Formula & Symmetry & System & Method & Remark & Result & measured \\
\hline
Cs$_2$Rb$_2$Mg$_3$CdP$_4$ & Fmm2 & - & DFT (PBEsol) & - & bulk modulus 24 GPa & - \\
Cs$_2$CdZrO$_4$ & I-4 & - & DFT-LDA & without LO-TO splitting & top optical phonon 752 cm-1 & - \\
Sr$_2$CdP$_2$ & P3m1 & - & PET-OMat-S (machine-learned potential) & - & elastic constant C44 22.67 GPa; Poisson's ratio (Hill average) 0.240; longitudinal speed of sound in a polycrystal 3.941 km/s; transverse speed of sound in a polycrystal 2.304 km/s; elastic Debye temperature 247.5 K & - \\
RhNiZn$_2$ & P4/mmm & - & PET-OMat-S (machine-learned potential) & - & lowest optical phonon at the zone centre (negative if imaginary) 74.75 cm⁻¹ & - \\
AuBr & Cmme & - & rVV10 & - & density 8.136 g/cm³; mean distance to the nearest neighbour 2.536 Å; lattice constant a 5.910 Å; lattice constant b 6.034 Å; lattice constant c 6.338 Å; mean distance from the Br site to its 2 nearest neighbours 2.536 Å & AuBr (phase not stated): density = 7.9 g/cm³ \\
In$_4$NAs$_3$ & R3m & -0.8% biaxial strain in the (0001) plane & PET-OMat-S (machine-learned potential) & - & lowest optical phonon at the zone centre (negative if imaginary) 33.00 cm⁻¹ & - \\
MgOBr & C2/m & - & DFT-LDA & - & volume 16.5 Å³/atom & - \\
Hf$_3$TiRh$_2$ & P4mm & - & hybrid DFT (HSE06) & - & bulk modulus 160 GPa & - \\
Sr$_2$SnO$_2$Se$_2$ & C2/m & - & mTASK & - & hole mass (harmonic mean over directions) 0.936 m_e & - \\
GaAlSb$_2$ & Pmm2 & - & PET-OMat-S (machine-learned potential) & - & volume 30.1 Å³/atom & - \\
NbIrCo$_2$ & P4/mmm & -0.8% biaxial strain in the (110) plane & HSEsol & - & density of states within about 0.2 eV of the Fermi level 0.305 states/eV per atom; mean Fermi velocity 5.602 10⁵ m/s; energy relative to the unstrained cell 3.210 meV/atom; mean in-plane stress, positive in tension -5.314 GPa & - \\
AgCuSb & F-43m & - & BEEF-vdW & - & bulk modulus 68 GPa & - \\
SrNiRuGe2 & I-4m2 & - & HISS & without LO-TO splitting & top optical phonon 294 cm-1 & - \\
BaAg$_2$GeS$_4$ & I222 & - & PET-OMat-S (machine-learned potential) & - & energy of formation -0.79 eV/atom & - \\
γ-CuI & - & - & DFT (r2SCAN) & - & volume 27.3 Å³/atom & volume = 27.74 Å³/atom (diffraction) \\
ScNbS$_4$ & P2/c & - & DD-RSH-CAM & - & calculated band gap 0.87 eV & - \\
Sr$_2$Mg$_3$O$_5$ & Immm & - & hybrid DFT (HSE06) & without LO-TO splitting & top optical phonon 609 cm-1 & - \\
NiAg$_2$In$_4$ & R-3m & - & SevenNet-0 (machine-learned potential) & - & shear modulus (Hill average) 11.16 GPa; Young's modulus (Hill average) 31.50 GPa; elastic constant C11 71.13 GPa; elastic constant C12 56.67 GPa; elastic constant C13 53.79 GPa; elastic constant C33 65.66 GPa & - \\
NaAg$_3$TiS$_4$ & P-43m & - & M08-SO & - & calculated band gap 4.44 eV & - \\
SrPbHf$_2$S$_2$O$_4$ & Cm & - & DFT (PBEsol) & - & bulk modulus 74 GPa & - \\
Cs2AgBiBr6 & Fm-3m & - & TM & - & volume 35.4 Å³/atom & - \\
Ta3Nb3Cd3Ag & Amm2 & - & r2SCAN+SOC & - & energy of formation 0.13 eV/atom & - \\
ZrTaSe$_4$ & C2/m & - & HSE06+D3(BJ) & - & calculated band gap 0.00 eV & - \\
Dy$_2$CuAu & Fm-3m & - & DFT (PBEsol) & - & density 11.37 g/cm³; mean distance to the nearest neighbour 3.028 Å; lattice constant a 6.993 Å; mean distance from the Dy site to its 8 nearest neighbours 3.028 Å & - \\
ZrO & Fm-3m & on the lattice of ZrC & hybrid DFT (HSE06) & - & calculated band gap 0.00 eV & - \\
MgZn$_5$S$_2$Se$_2$Te$_2$ & C2 & - & MACE-MPA-0 (machine-learned potential) & - & bulk modulus 50 GPa & - \\
NaGaIn$_2$Br$_6$ & R-3 & - & DFT (PBEsol) & - & mean electron mass 1.40 m_e & - \\
SOD-ZnO & - & - & PBE0 & - & calculated smallest direct gap 3.423 eV & ZnO (wurtzite, P63mc): band gap = 3.44 eV (direct, low temperature) \\
TiW$_2$RuN$_4$ & P-3m1 & - & r2SCAN-L & - & density of states within about 0.2 eV of the Fermi level 0.658 states/eV per atom & - \\
Pt$_2$AgAu$_5$ & I4/mmm & - & DFT (r2SCAN) & - & density of states within about 0.4 eV of the Fermi level 0.390 states/eV per atom; highest zone-centre vibration of the computed cell 169.5 cm⁻¹; energy of mixing from PtAg3 and PtAu3 in the Pm-3m structure -22.19 meV/atom & - \\
Mg$_2$CdZnTe$_4$ & Pmm2 & +3.38% shear strain between [010] and [100] & GW (G0W0@HSE06) & - & calculated smallest direct gap 2.836 eV & - \\
In$_4$NSb$_3$ & Cm & - & DFT (r2SCAN) & - & density of states within about 0.2 eV of the Fermi level 0.155 states/eV per atom & - \\